SnGe9Si6 [#156], uniaxially strained by +1% along [0001] by PBE → a-axis lattice constant 4.015 Å, c 26.71 Å, theoretical density 4.189 g/cm^3, mean nearest-neighbour distance 2.456 Å, minimum first-shell distance around Ge 2.416 Å, maximum first-shell bond length around germanium 2.574 Å
half-Heusler HfNiSn by PBEsol → a-axis lattice constant 6.040 Å, theoretical density 10.73 g/cm^3, mean nearest-neighbour distance 2.615 Å; vs expt.: a = 6.08 Å (half-Heusler, synchrotron powder XRD), density 10.5 g/cm³ (AgAsMg type, powder, X-ray density)
MgZn5O6 [#8], under biaxial strain of +1.6% in the (001) plane by PBE → a-axis lattice constant 17.34 Å, b-axis length 3.347 Å, c 5.199 Å, theoretical density 4.924 g/cm^3, mean nearest-neighbour distance 2.011 Å, minimum first-shell distance around Zn 2.014 Å
TaZrN2 [#156], at 6 gigapascals by PBE → a-axis lattice constant 3.273 Å, c 5.962 Å, theoretical density 9.009 g/cm^3, mean nearest-neighbour distance 2.027 Å, minimum first-shell distance around Ta 1.970 Å, maximum first-shell bond length around tantalum 2.081 Å
Zn10SSe8Te [Cm] by PBEsol → a-axis lattice constant 28.46 Å, b-axis length 4.006 Å, c 8.008 Å, theoretical density 5.311 g/cm^3, mean nearest-neighbour distance 2.424 Å, conventional-cell β 98.09 degrees
InAl3N4 [#156] by PBE → a-axis lattice constant 3.230 Å, c 10.55 Å, theoretical density 4.389 g/cm^3, mean nearest-neighbour distance 1.926 Å
TiMoCSn [#25] by PBEsol → a-axis lattice constant 3.016 Å, b-axis length 3.088 Å, c 7.445 Å, theoretical density 6.577 g/cm^3, mean nearest-neighbour distance 2.200 Å, minimum first-shell distance around Mo 1.967 Å
Mo2IrCo [#156] by PBEsol → a-axis lattice constant 2.710 Å, c 8.724 Å, theoretical density 13.26 g/cm^3, mean nearest-neighbour distance 2.590 Å, minimum first-shell distance around Ir 2.605 Å, maximum first-shell bond length around iridium 2.710 Å